Relaxed structures from a DFT study of Bi on Se's site in GeAsSe (Pnna)

They can include metastable forms and reference structures, such as a clean host or a free molecule. Learned potentials proposed many of the starting structures, and made any amorphous part.

A periodic cell (As32BiGe32Se31, charge +1), relaxed in r2SCAN+rVV10:
96
Lattice="10.1717 10.1885 0 10.1717 -10.1885 0 10.1717 0 -11.9088" pbc="T T T"
Se 20.491 -1.596 -10.735
Se 25.905 -1.595 -10.728
Se 22.516 1.644 -10.694
Se 15.632 -1.672 -10.573
Se 12.312 1.525 -10.608
Se 17.409 1.581 -10.583
Se 20.668 8.53 -10.572
As 23.315 -4.433 -10.532
Se 27.561 1.58 -10.501
As 14.934 4.065 -10.406
As 14.875 -6.054 -10.277
As 13.127 -4.308 -10.321
As 19.921 4.193 -10.328
As 18.183 5.94 -10.345
As 19.957 -5.999 -10.231
As 18.197 -4.258 -10.211
Ge 21.395 0.072 -9.381
Ge 24.437 -2.701 -9.259
Ge 11.417 -0.056 -9.103
Ge 26.673 -0.077 -9.066
Ge 16.48 -0.021 -9.116
Ge 13.759 2.458 -8.972
Ge 14.205 -2.608 -8.905
Ge 19.301 -2.521 -8.856
Ge 18.793 2.55 -8.901
Ge 23.877 2.46 -8.888
Ge 19.275 7.588 -8.887
Ge 18.835 -7.685 -8.835
Ge 16.505 5.048 -8.765
Ge 21.713 -5.064 -8.734
Ge 21.596 5.053 -8.723
Ge 16.506 -5.159 -8.643
As 23.096 -1.073 -8.034
As 8.016 -0.917 -7.453
As 13.09 -0.925 -7.501
As 18.136 -0.844 -7.523
As 24.856 0.659 -7.468
As 9.78 0.815 -7.46
As 14.825 0.823 -7.514
As 19.936 0.855 -7.547
Se 15.5 6.693 -7.378
Se 12.432 3.476 -7.298
Se 17.382 -6.785 -7.168
Se 10.53 -3.542 -7.223
Se 15.576 -3.55 -7.194
Se 22.451 3.418 -7.243
Se 17.402 3.51 -7.225
Bi 21.212 -3.052 -6.904
Se 18.187 -3.55 -4.679
Se 9.877 3.544 -4.678
Se 19.947 3.475 -4.656
Se 14.862 -6.716 -4.639
Se 7.921 -3.545 -4.638
Se 13.05 -3.52 -4.636
Se 14.88 3.503 -4.596
As 10.547 -0.894 -4.388
As 15.646 -0.878 -4.417
As 7.181 0.839 -4.395
As 12.306 0.841 -4.404
As 17.393 0.871 -4.412
As 22.501 0.855 -4.365
Se 13.204 6.747 -4.449
As 5.427 -0.9 -4.345
As 20.76 -0.881 -4.309
Ge 8.878 -5.114 -3.158
Ge 13.968 -5.108 -3.157
Ge 8.925 5.081 -3.156
Ge 11.199 -7.641 -2.989
Ge 11.648 -2.562 -2.966
Ge 16.765 -2.548 -3.017
Ge 6.124 2.542 -2.976
Ge 11.24 2.541 -2.985
Ge 16.312 2.532 -2.956
Ge 14.021 5.044 -3.026
Ge 6.55 -2.577 -2.947
Ge 8.87 -0.012 -2.804
Ge 13.983 -0.018 -2.794
Ge 19.044 0.026 -2.78
Ge 11.684 7.664 -2.84
Ge 3.801 0.013 -2.716
As 12.29 -5.979 -1.557
As 10.541 -4.235 -1.555
As 15.663 -4.215 -1.593
As 7.236 4.22 -1.568
As 5.521 -4.248 -1.461
As 12.294 4.189 -1.49
As 17.426 4.188 -1.514
As 10.557 5.948 -1.503
Se 9.752 1.633 -1.351
Se 9.798 -8.577 -1.295
Se 7.95 -1.583 -1.304
Se 13.064 -1.607 -1.307
Se 18.184 -1.628 -1.342
Se 4.718 1.637 -1.275
Se 14.899 1.568 -1.299
Se 2.87 -1.52 -1.179

A periodic cell (As32BiGe32Se31, charge +2, atomic moments summing to 0.7 μB), relaxed in r2SCAN+rVV10:
96
Lattice="10.1717 10.1885 0 10.1717 -10.1885 0 10.1717 0 -11.9088" pbc="T T T"
Se 20.532 -1.64 -10.694
Se 25.871 -1.561 -10.718
Se 22.524 1.601 -10.689
Se 15.622 -1.688 -10.574
Se 17.454 1.527 -10.606
Se 12.306 1.551 -10.596
Se 20.675 8.552 -10.575
As 23.295 -4.411 -10.508
Se 27.551 1.594 -10.507
As 14.921 4.096 -10.411
As 18.181 5.953 -10.353
As 14.849 -6.054 -10.277
As 13.108 -4.302 -10.315
As 19.918 4.205 -10.345
As 19.97 -6.002 -10.201
As 18.173 -4.3 -10.182
Ge 21.412 0.064 -9.331
Ge 24.433 -2.687 -9.236
Ge 26.664 -0.054 -9.061
Ge 11.416 -0.04 -9.096
Ge 16.488 -0.038 -9.138
Ge 13.772 2.475 -8.972
Ge 14.188 -2.609 -8.895
Ge 19.224 -2.507 -8.907
Ge 23.869 2.454 -8.887
Ge 18.795 2.557 -8.92
Ge 19.272 7.607 -8.899
Ge 18.813 -7.685 -8.825
Ge 16.506 5.064 -8.774
Ge 21.715 -5.051 -8.687
Ge 21.579 5.054 -8.723
Ge 16.463 -5.188 -8.622
As 23.098 -1.082 -7.971
As 7.999 -0.915 -7.455
As 13.092 -0.913 -7.497
As 18.154 -0.839 -7.49
As 24.859 0.674 -7.454
As 9.764 0.815 -7.459
As 14.842 0.824 -7.516
As 19.938 0.883 -7.533
Se 15.524 6.709 -7.375
Se 22.436 3.411 -7.255
Se 12.455 3.486 -7.272
Se 17.387 3.496 -7.252
Se 17.345 -6.809 -7.151
Se 10.517 -3.533 -7.235
Se 15.585 -3.536 -7.193
Bi 21.182 -3.021 -6.831
Se 18.165 -3.555 -4.677
Se 9.84 3.522 -4.674
Se 14.831 -6.733 -4.628
Se 7.921 -3.525 -4.634
Se 13.025 -3.529 -4.637
Se 14.866 3.504 -4.637
Se 19.914 3.469 -4.65
Se 13.145 6.805 -4.509
As 10.525 -0.912 -4.386
As 15.621 -0.885 -4.397
As 7.179 0.842 -4.39
As 12.281 0.827 -4.407
As 17.36 0.872 -4.397
As 22.47 0.867 -4.352
As 5.418 -0.886 -4.348
As 20.717 -0.855 -4.288
Ge 8.858 -5.11 -3.159
Ge 13.945 -5.112 -3.156
Ge 8.893 5.066 -3.158
Ge 13.961 5.045 -3.107
Ge 11.166 -7.632 -2.973
Ge 6.536 -2.565 -2.956
Ge 11.627 -2.575 -2.962
Ge 16.751 -2.551 -3.003
Ge 6.099 2.53 -2.968
Ge 11.215 2.524 -2.989
Ge 16.266 2.538 -2.96
Ge 8.862 -0.019 -2.794
Ge 13.947 -0.024 -2.783
Ge 11.63 7.677 -2.835
Ge 3.784 0.016 -2.722
Ge 18.999 0.044 -2.749
As 15.643 -4.224 -1.592
As 7.212 4.208 -1.564
As 12.269 -5.974 -1.549
As 10.514 -4.238 -1.545
As 12.285 4.187 -1.524
As 17.373 4.214 -1.535
As 10.534 5.932 -1.515
As 15.625 5.95 -1.519
Se 9.754 -8.554 -1.276
Se 7.933 -1.588 -1.294
Se 13.032 -1.611 -1.294
Se 18.152 -1.618 -1.318
Se 4.697 1.621 -1.261
Se 9.752 1.615 -1.336
Se 14.85 1.585 -1.302
Se 2.883 -1.559 -1.205

A periodic cell (As32BiGe32Se31, charge -1), relaxed in r2SCAN+rVV10:
96
Lattice="10.1717 10.1885 0 10.1717 -10.1885 0 10.1717 0 -11.9088" pbc="T T T"
Se 20.616 -1.576 -10.667
Se 12.362 1.512 -10.652
Se 15.593 -1.622 -10.633
Se 25.78 -1.62 -10.565
Se 22.534 1.53 -10.556
Se 17.415 1.599 -10.632
Se 27.619 1.573 -10.593
Se 20.699 8.546 -10.6
As 19.976 -5.977 -10.371
As 13.125 -4.279 -10.357
As 23.309 -4.313 -10.393
As 18.213 -4.233 -10.38
As 14.892 4.152 -10.385
As 19.948 4.188 -10.351
As 14.867 -6.026 -10.338
As 18.197 5.931 -10.349
Ge 16.49 -0.004 -9.165
Ge 21.58 -0.094 -9.117
Ge 11.441 -0.035 -9.128
Ge 26.67 0.01 -9.085
Ge 13.766 2.479 -8.987
Ge 18.871 -7.639 -8.95
Ge 14.203 -2.577 -8.947
Ge 19.308 -2.574 -8.908
Ge 24.338 -2.619 -8.941
Ge 18.846 2.502 -8.95
Ge 23.958 2.486 -8.892
Ge 19.281 7.614 -8.925
Ge 16.554 -5.106 -8.773
Ge 16.518 5.051 -8.758
Ge 21.63 -5.077 -8.737
Ge 21.619 5.061 -8.747
As 18.122 -0.881 -7.589
As 23.165 -1.034 -7.481
As 8.023 -0.882 -7.516
As 13.106 -0.905 -7.518
As 14.849 0.836 -7.547
As 19.907 0.815 -7.535
As 25.04 0.842 -7.488
As 9.779 0.858 -7.53
Se 17.509 -6.647 -7.266
Se 10.526 -3.533 -7.262
Se 15.628 -3.513 -7.285
Se 12.359 3.407 -7.346
Se 17.447 3.468 -7.279
Se 22.527 3.48 -7.256
Se 15.596 6.632 -7.269
Bi 20.903 -3.298 -6.886
Se 14.877 -6.691 -4.653
Se 9.815 3.508 -4.652
Se 7.967 -3.527 -4.628
Se 13.064 -3.509 -4.632
Se 18.145 -3.488 -4.641
Se 14.879 3.496 -4.621
Se 19.964 3.489 -4.64
Se 13.169 6.717 -4.553
As 5.469 -0.89 -4.398
As 10.556 -0.878 -4.391
As 15.629 -0.873 -4.394
As 20.721 -0.878 -4.364
As 7.213 0.86 -4.409
As 12.302 0.869 -4.405
As 17.382 0.863 -4.399
As 22.471 0.862 -4.403
Ge 8.893 5.101 -3.167
Ge 8.896 -5.105 -3.141
Ge 13.973 -5.104 -3.149
Ge 14.008 5.068 -3.086
Ge 11.207 -7.644 -2.969
Ge 6.566 -2.558 -2.959
Ge 11.66 -2.544 -2.963
Ge 16.72 -2.549 -2.964
Ge 11.211 2.546 -2.975
Ge 16.304 2.542 -2.962
Ge 6.132 2.555 -2.993
Ge 11.678 7.656 -2.935
Ge 3.81 0.008 -2.796
Ge 8.885 0.006 -2.795
Ge 13.97 0.008 -2.788
Ge 19.042 0.011 -2.773
As 7.22 4.234 -1.559
As 10.558 5.97 -1.55
As 12.299 -5.966 -1.538
As 10.558 -4.215 -1.54
As 15.628 -4.223 -1.535
As 12.293 4.211 -1.521
As 17.411 4.205 -1.522
As 15.673 5.955 -1.5
Se 9.782 -8.574 -1.293
Se 7.977 -1.584 -1.305
Se 13.065 -1.582 -1.298
Se 18.127 -1.583 -1.297
Se 2.887 -1.546 -1.273
Se 4.713 1.617 -1.319
Se 9.785 1.612 -1.311
Se 14.872 1.606 -1.297

A periodic cell (As16BiGe16Se15, charge +1), relaxed in r2SCAN+rVV10:
48
Lattice="10.1717 0 0 0 10.1885 0 0 0 11.9088" pbc="T T T"
Se 5.538 8.596 1.215
Se 2.072 1.358 1.25
Se 7.42 1.555 1.251
As 4.682 4.103 1.403
As 9.808 4.216 1.542
As 3.019 5.89 1.456
As 8 5.881 1.493
Se 0.532 8.123 2.074
Ge 6.386 0.029 2.705
Ge 3.552 2.435 2.794
Ge 4.123 7.62 2.859
Ge 8.744 2.532 2.974
Ge 6.305 4.941 3.039
Ge 1.31 10.18 3.017
Ge 1.361 5.045 3.1
Ge 8.651 7.42 3.315
As 4.771 0.948 4.293
As 3.133 9.3 4.414
As 9.731 0.875 4.506
Se 2.225 3.379 4.523
Se 5.492 6.597 4.535
As 7.869 9.415 4.486
Se 7.263 3.463 4.597
Bi 0.691 7.032 4.797
Se 9.819 3.603 7.189
Se 7.942 6.697 7.221
Se 4.667 3.521 7.264
Se 2.882 6.755 7.276
As 2.172 0.939 7.507
As 7.176 0.957 7.488
As 0.4 9.397 7.527
As 5.452 9.36 7.518
Ge 3.775 5.12 8.747
Ge 8.861 5.124 8.723
Ge 1.031 2.62 8.887
Ge 6.579 7.697 8.916
Ge 6.071 2.592 8.96
Ge 1.452 7.698 8.958
Ge 8.848 0.079 9.075
Ge 3.784 0.021 9.151
As 2.082 4.29 10.348
As 7.18 4.297 10.347
As 0.334 6.012 10.336
As 5.447 6.034 10.314
Se 9.742 1.707 10.531
Se 4.673 1.628 10.635
Se 2.854 8.618 10.636
Se 8.023 8.635 10.566

A periodic cell (As16BiGe16Se15, charge +3), relaxed in r2SCAN+rVV10 with forces of up to 0.11 eV/Å left:
48
Lattice="10.1717 0 0 0 10.1885 0 0 0 11.9088" pbc="T T T"
Se 2.177 1.406 1.175
Se 7.273 1.565 1.33
Se 0.449 8.279 1.329
Se 5.637 8.49 1.263
As 7.954 5.698 1.423
As 4.684 4.077 1.564
As 9.893 4.193 1.639
As 2.958 5.813 1.599
Ge 8.628 7.785 2.418
Ge 1.258 10.071 2.704
Ge 6.352 10.166 2.81
Ge 3.546 2.364 2.879
Ge 4.148 7.516 2.876
Ge 8.727 2.496 2.976
Ge 6.328 4.95 3.176
Ge 1.29 5.115 3.328
As 2.943 9.152 4.242
As 9.822 0.773 4.346
As 8.089 9.2 4.331
As 4.634 0.756 4.398
Se 2.122 3.256 4.549
Se 5.475 6.611 4.619
Se 7.352 3.458 4.672
Bi 0.516 6.301 5.82
Se 9.896 3.785 7.095
Se 4.628 3.543 7.177
Se 7.817 6.654 7.23
Se 2.882 6.825 7.268
As 2.172 0.941 7.431
As 7.153 0.919 7.376
As 5.431 9.341 7.453
As 0.407 9.395 7.479
Ge 3.797 5.108 8.724
Ge 6.069 2.602 8.833
Ge 1.137 2.662 8.848
Ge 8.82 5.17 8.773
Ge 8.836 0.121 8.975
Ge 1.428 7.783 9.023
Ge 6.542 7.764 8.957
Ge 3.805 0.079 9.094
As 2.111 4.322 10.348
As 7.15 4.255 10.308
As 5.437 6.045 10.32
Se 9.659 1.871 10.356
As 0.336 6.038 10.351
Se 8.058 8.704 10.524
Se 4.72 1.669 10.558
Se 2.955 8.644 10.591

A periodic cell (As32BiGe32Se31, charge +3), relaxed in r2SCAN+rVV10:
96
Lattice="10.1717 10.1885 0 10.1717 -10.1885 0 10.1717 0 -11.9088" pbc="T T T"
Se 22.5 1.513 -10.662
Se 20.791 -1.775 -10.569
Se 15.734 -1.691 -10.601
Se 25.822 -1.62 -10.627
Se 12.381 1.535 -10.628
Se 17.536 1.484 -10.597
Se 27.617 1.587 -10.605
Se 20.716 8.547 -10.62
As 18.156 -4.406 -10.448
As 25.014 4.146 -10.393
As 19.953 4.202 -10.359
As 18.196 5.931 -10.352
As 23.291 5.921 -10.386
As 20.064 -5.984 -10.252
As 14.857 4.213 -10.314
As 23.249 -4.279 -10.229
Ge 18.935 -2.406 -9.353
Ge 11.46 -0.049 -9.141
Ge 16.554 -0.044 -9.107
Ge 21.626 -0.038 -9.136
Ge 26.716 -0.023 -9.127
Ge 14.238 -2.61 -8.963
Ge 13.797 2.47 -8.969
Ge 23.891 2.486 -8.977
Ge 18.875 -7.681 -8.94
Ge 24.45 -2.582 -8.947
Ge 18.877 2.527 -8.927
Ge 19.304 7.611 -8.938
Ge 16.482 -5.182 -8.764
Ge 21.619 5.082 -8.762
Ge 16.547 5.069 -8.724
Ge 21.598 -5.055 -8.517
As 23.289 -0.932 -7.561
As 18.295 -0.953 -7.5
As 8.043 -0.891 -7.52
As 13.138 -0.932 -7.547
As 9.803 0.838 -7.528
As 14.885 0.811 -7.514
As 19.995 0.834 -7.521
As 25.011 0.839 -7.532
Se 17.461 -6.714 -7.268
Se 15.611 -3.574 -7.278
Se 10.553 -3.515 -7.271
Se 12.384 3.359 -7.269
Se 17.449 3.449 -7.264
Se 22.496 3.445 -7.308
Se 15.668 6.694 -7.245
Bi 20.824 -3.906 -5.981
Se 9.884 3.758 -4.766
Se 14.837 -6.709 -4.656
Se 8.013 -3.479 -4.673
Se 13.07 -3.495 -4.65
Se 14.879 3.528 -4.706
Se 19.973 3.49 -4.676
Se 17.945 -3.633 -4.637
Se 13.103 6.809 -4.601
As 10.559 -0.885 -4.463
As 7.188 0.896 -4.482
As 12.313 0.854 -4.5
As 5.471 -0.86 -4.427
As 15.607 -0.886 -4.401
As 17.364 0.847 -4.434
As 22.502 0.898 -4.407
As 20.755 -0.845 -4.319
Ge 8.906 -5.089 -3.198
Ge 13.948 -5.1 -3.167
Ge 14.02 5.073 -3.16
Ge 11.331 2.597 -3.077
Ge 8.817 5.13 -3.063
Ge 11.199 -7.621 -2.987
Ge 6.621 -2.509 -3.01
Ge 11.647 -2.54 -2.998
Ge 6.104 2.55 -3.008
Ge 16.291 2.566 -3.03
Ge 16.668 -2.506 -2.909
Ge 8.882 0.034 -2.915
Ge 3.836 0.039 -2.796
Ge 13.943 0.032 -2.813
Ge 19.012 0.041 -2.784
Ge 11.65 7.739 -2.817
As 12.287 -5.954 -1.553
As 10.545 -4.209 -1.575
As 12.329 4.245 -1.567
As 17.399 4.234 -1.601
As 15.678 6.007 -1.588
As 15.598 -4.231 -1.537
Se 9.717 1.79 -1.545
As 7.173 4.192 -1.508
As 10.553 5.987 -1.508
Se 8.009 -1.502 -1.355
Se 14.861 1.648 -1.357
Se 9.783 -8.568 -1.313
Se 3.005 -1.574 -1.267
Se 18.181 -1.613 -1.319
Se 13.016 -1.537 -1.321
Se 4.737 1.613 -1.301

A periodic cell (As32BiGe32Se31, charge +3), relaxed in r2SCAN+rVV10:
96
Lattice="10.1717 10.1885 0 10.1717 -10.1885 0 10.1717 0 -11.9088" pbc="T T T"
Se 25.841 -1.63 -10.654
Se 22.449 1.488 -10.685
Se 20.587 -1.752 -10.62
Se 12.394 1.507 -10.644
Se 27.629 1.566 -10.601
Se 20.714 8.524 -10.644
Se 15.993 -1.683 -10.492
Se 17.544 1.55 -10.545
As 18.136 -4.495 -10.444
As 13.191 -4.271 -10.4
As 25.02 4.08 -10.39
As 19.985 4.207 -10.361
As 18.211 5.92 -10.354
As 23.233 -4.286 -10.272
As 14.85 4.207 -10.328
As 20.061 -6.012 -10.233
Ge 18.651 -2.349 -9.431
Ge 11.481 -0.089 -9.165
Ge 21.546 -0.088 -9.193
Ge 26.706 -0.039 -9.13
Ge 14.348 -2.649 -8.955
Ge 24.448 -2.603 -9.001
Ge 16.592 0.084 -8.976
Ge 23.846 2.437 -8.994
Ge 13.768 2.483 -8.977
Ge 18.901 -7.733 -8.929
Ge 18.928 2.56 -8.887
Ge 19.305 7.607 -8.947
Ge 21.658 5.109 -8.781
Ge 16.485 -5.279 -8.749
Ge 16.548 5.057 -8.735
Ge 21.586 -5.018 -8.535
As 13.18 -0.971 -7.585
As 23.234 -0.989 -7.636
As 8.038 -0.907 -7.524
As 9.836 0.786 -7.53
As 20.028 0.836 -7.5
As 24.956 0.782 -7.55
As 14.832 0.856 -7.478
As 18.293 -0.908 -7.433
Se 17.473 -6.799 -7.252
Se 10.584 -3.494 -7.288
Se 12.361 3.384 -7.287
Se 22.502 3.457 -7.321
Se 15.652 6.69 -7.276
Se 15.629 -3.664 -7.249
Se 17.473 3.479 -7.242
Bi 20.845 -3.882 -5.979
Se 9.918 3.747 -4.773
Se 14.835 -6.734 -4.658
Se 17.966 -3.662 -4.655
Se 8.008 -3.517 -4.697
Se 14.866 3.499 -4.699
Se 19.976 3.458 -4.683
Se 13.073 -3.512 -4.647
Se 13.124 6.799 -4.582
As 10.576 -0.908 -4.47
As 12.327 0.833 -4.492
As 7.193 0.872 -4.491
As 5.468 -0.879 -4.443
As 15.606 -0.909 -4.412
As 17.362 0.829 -4.444
As 22.515 0.876 -4.405
As 20.77 -0.869 -4.317
Ge 8.907 -5.116 -3.212
Ge 13.95 -5.121 -3.168
Ge 11.342 2.578 -3.071
Ge 14.024 5.049 -3.148
Ge 8.842 5.109 -3.075
Ge 11.205 -7.643 -2.992
Ge 11.649 -2.559 -2.991
Ge 6.62 -2.537 -3.038
Ge 6.116 2.53 -3.018
Ge 16.291 2.542 -3.028
Ge 16.678 -2.533 -2.936
Ge 8.895 0.017 -2.93
Ge 3.852 0.026 -2.793
Ge 13.954 0.003 -2.804
Ge 19.019 0.028 -2.797
Ge 11.671 7.728 -2.804
As 12.284 -5.972 -1.557
As 10.536 -4.231 -1.58
As 15.608 -4.247 -1.551
As 12.335 4.224 -1.552
As 17.407 4.208 -1.605
As 15.691 5.986 -1.593
Se 9.717 1.772 -1.549
As 7.185 4.179 -1.529
As 10.565 5.972 -1.505
Se 8.016 -1.532 -1.389
Se 9.79 -8.59 -1.315
Se 3.022 -1.576 -1.251
Se 13.022 -1.566 -1.315
Se 18.186 -1.634 -1.343
Se 4.764 1.593 -1.296
Se 14.874 1.617 -1.346

A periodic cell (As32BiGe32Se31, charge +3), relaxed in r2SCAN+rVV10:
96
Lattice="10.1717 10.1885 0 10.1717 -10.1885 0 10.1717 0 -11.9088" pbc="T T T"
Se 20.415 -1.688 -10.763
Se 25.89 -1.548 -10.701
Se 22.473 1.539 -10.736
Se 12.365 1.546 -10.612
Se 20.661 8.575 -10.633
As 23.297 -4.37 -10.464
Se 15.979 -1.637 -10.46
Se 17.503 1.587 -10.511
Se 27.576 1.621 -10.512
As 18.08 -4.515 -10.429
As 13.186 -4.26 -10.377
As 14.914 4.128 -10.364
As 19.957 4.255 -10.361
As 18.185 5.967 -10.356
As 24.999 4.077 -10.341
As 20.041 -5.966 -10.199
Ge 18.512 -2.315 -9.492
Ge 21.362 -0.006 -9.382
Ge 24.486 -2.687 -9.21
Ge 11.45 -0.059 -9.147
Ge 26.679 -0.022 -9.061
Ge 18.882 -7.68 -8.852
Ge 14.33 -2.642 -8.912
Ge 16.538 0.147 -8.928
Ge 23.803 2.439 -8.946
Ge 13.722 2.538 -8.937
Ge 18.894 2.622 -8.871
Ge 19.277 7.643 -8.927
Ge 21.631 5.139 -8.769
Ge 16.458 -5.276 -8.694
Ge 16.537 5.07 -8.744
Ge 21.666 -4.883 -8.624
As 23.12 -1.066 -8.002
As 13.138 -0.963 -7.563
As 8.026 -0.882 -7.464
As 24.834 0.712 -7.482
As 9.825 0.815 -7.49
As 20.02 0.871 -7.535
As 18.294 -0.896 -7.44
As 14.763 0.885 -7.427
Se 10.567 -3.458 -7.273
Se 22.422 3.456 -7.307
Se 12.355 3.551 -7.279
Se 15.569 6.728 -7.342
Se 17.414 -6.8 -7.181
Se 15.648 -3.619 -7.214
Se 17.454 3.526 -7.212
Bi 21.275 -2.826 -6.585
Se 14.804 3.477 -4.767
Se 7.968 -3.517 -4.736
Se 13.046 -3.512 -4.656
Se 18.216 -3.532 -4.698
Se 19.969 3.479 -4.658
Se 9.868 3.553 -4.692
Se 14.836 -6.723 -4.631
Se 13.091 6.933 -4.584
As 17.373 0.869 -4.459
As 10.555 -0.9 -4.421
As 15.632 -0.887 -4.439
As 5.444 -0.81 -4.429
As 12.305 0.836 -4.426
As 7.216 0.897 -4.448
As 22.512 0.934 -4.319
As 20.737 -0.755 -4.212
Ge 8.868 -5.083 -3.214
Ge 13.962 -5.088 -3.163
Ge 13.923 5.023 -3.243
Ge 8.913 5.083 -3.168
Ge 6.556 -2.537 -3.099
Ge 16.244 2.568 -3.077
Ge 11.646 -2.556 -2.983
Ge 16.782 -2.527 -3.036
Ge 11.216 2.522 -3.009
Ge 6.14 2.561 -2.993
Ge 11.191 -7.582 -2.937
Ge 8.875 -0.001 -2.855
Ge 13.97 -0.028 -2.81
Ge 11.62 7.754 -2.779
Ge 3.857 0.06 -2.737
Ge 18.969 0.132 -2.724
As 15.586 5.995 -1.684
As 10.509 -4.21 -1.577
As 15.676 -4.195 -1.619
As 7.238 4.233 -1.574
As 12.305 4.213 -1.589
As 17.326 4.245 -1.645
As 12.29 -5.919 -1.533
As 10.547 5.953 -1.518
Se 7.931 -1.603 -1.403
Se 9.752 1.611 -1.365
Se 14.892 1.603 -1.372
Se 13.063 -1.612 -1.312
Se 18.162 -1.585 -1.339
Se 4.79 1.631 -1.258
Se 9.758 -8.489 -1.245
Se 3.001 -1.566 -1.236

A periodic cell (As32BiGe32Se31, atomic moments summing to 0.6 μB), relaxed in r2SCAN+rVV10:
96
Lattice="10.1717 10.1885 0 10.1717 -10.1885 0 10.1717 0 -11.9088" pbc="T T T"
Se 12.367 1.515 -10.654
Se 20.685 -1.666 -10.587
Se 15.631 -1.643 -10.618
Se 25.816 -1.629 -10.602
Se 22.54 1.539 -10.606
Se 17.439 1.595 -10.631
Se 27.61 1.561 -10.581
Se 20.705 8.539 -10.591
As 13.128 -4.272 -10.357
As 23.298 -4.315 -10.368
As 14.896 4.161 -10.371
As 19.953 4.201 -10.35
As 14.868 -6.025 -10.346
As 19.973 -5.994 -10.349
As 18.213 -4.239 -10.337
As 18.202 5.94 -10.347
Ge 16.512 -0.005 -9.164
Ge 11.453 -0.037 -9.131
Ge 21.589 -0.046 -9.142
Ge 26.701 -0.033 -9.095
Ge 24.383 -2.611 -8.974
Ge 13.778 2.47 -8.992
Ge 18.866 -7.661 -8.937
Ge 14.219 -2.583 -8.943
Ge 19.284 -2.581 -8.86
Ge 18.849 2.521 -8.946
Ge 23.929 2.498 -8.921
Ge 19.294 7.608 -8.911
Ge 16.537 -5.124 -8.755
Ge 21.635 -5.125 -8.721
Ge 16.53 5.059 -8.75
Ge 21.622 5.071 -8.745
As 23.251 -0.954 -7.555
As 18.145 -0.85 -7.563
As 14.866 0.834 -7.551
As 8.037 -0.892 -7.494
As 13.121 -0.905 -7.524
As 9.791 0.849 -7.524
As 19.938 0.845 -7.528
As 25.021 0.826 -7.491
Se 17.46 -6.703 -7.26
Se 15.616 -3.537 -7.265
Se 12.378 3.384 -7.328
Se 17.452 3.476 -7.269
Se 22.517 3.467 -7.263
Se 15.609 6.659 -7.273
Se 10.54 -3.532 -7.247
Bi 20.869 -3.386 -6.816
Se 14.887 -6.686 -4.65
Se 9.828 3.532 -4.669
Se 7.969 -3.518 -4.625
Se 13.072 -3.505 -4.636
Se 18.115 -3.529 -4.649
Se 14.896 3.521 -4.628
Se 19.971 3.495 -4.649
Se 13.205 6.761 -4.532
As 5.471 -0.892 -4.372
As 10.559 -0.88 -4.403
As 15.638 -0.87 -4.4
As 20.737 -0.868 -4.355
As 7.21 0.86 -4.4
As 12.31 0.862 -4.423
As 17.387 0.873 -4.405
As 22.485 0.871 -4.391
Ge 13.978 -5.098 -3.153
Ge 8.898 5.098 -3.157
Ge 8.899 -5.103 -3.148
Ge 14.026 5.084 -3.086
Ge 11.209 -7.634 -2.975
Ge 11.659 -2.545 -2.972
Ge 16.727 -2.536 -2.966
Ge 6.134 2.557 -2.985
Ge 11.236 2.556 -2.999
Ge 16.307 2.55 -2.967
Ge 6.586 -2.553 -2.94
Ge 11.692 7.675 -2.915
Ge 3.813 0.017 -2.773
Ge 8.896 0.009 -2.803
Ge 13.971 0.009 -2.796
Ge 19.048 0.022 -2.781
As 7.228 4.23 -1.553
As 10.569 5.975 -1.552
As 12.304 -5.961 -1.545
As 5.517 -4.23 -1.49
As 10.56 -4.214 -1.547
As 15.642 -4.218 -1.547
As 12.306 4.218 -1.535
As 17.423 4.204 -1.523
Se 9.79 -8.57 -1.297
Se 8.004 -1.572 -1.297
Se 13.057 -1.576 -1.306
Se 18.156 -1.594 -1.313
Se 4.715 1.632 -1.307
Se 9.792 1.636 -1.341
Se 14.874 1.609 -1.308
Se 2.883 -1.524 -1.242

A periodic cell (As16BiGe16Se15, charge +2, atomic moments summing to 0.7 μB), relaxed in r2SCAN+rVV10:
48
Lattice="10.1717 0 0 0 10.1885 0 0 0 11.9088" pbc="T T T"
Se 2.222 1.423 1.225
Se 5.437 8.622 1.189
Se 7.159 1.703 1.348
As 9.94 4.112 1.304
As 8.097 5.857 1.296
Se 0.585 8.308 1.446
As 4.732 4.074 1.526
As 3.044 5.86 1.535
Ge 6.336 10.161 2.735
Ge 8.873 2.486 2.789
Ge 8.992 7.574 2.824
Ge 1.339 10.101 2.804
Ge 3.613 2.38 2.911
Ge 4.124 7.604 2.893
Ge 1.315 4.958 3.05
Ge 6.439 5.092 2.967
As 9.802 0.826 4.339
As 8.033 9.28 4.28
As 4.717 0.791 4.397
As 2.999 9.212 4.391
Se 2.163 3.312 4.521
Se 5.636 6.7 4.505
Se 7.799 3.875 4.552
Bi 9.849 5.929 5.009
Se 2.752 6.713 7.139
Se 4.719 3.564 7.228
Se 9.665 3.542 7.338
Se 7.837 6.748 7.37
As 2.083 0.954 7.476
As 7.183 0.968 7.523
As 0.33 9.387 7.457
As 5.446 9.388 7.506
Ge 3.726 5.159 8.654
Ge 8.789 5.17 8.847
Ge 1.425 7.708 8.864
Ge 1.031 2.603 8.964
Ge 6.058 2.623 8.964
Ge 6.471 7.785 9.05
Ge 3.748 0.081 9.082
Ge 8.855 0.062 9.093
As 2.105 4.318 10.331
As 0.364 6.05 10.334
As 5.303 6.072 10.343
As 7.077 4.348 10.417
Se 2.873 8.612 10.514
Se 4.625 1.664 10.6
Se 9.713 1.697 10.577
Se 7.993 8.69 10.64
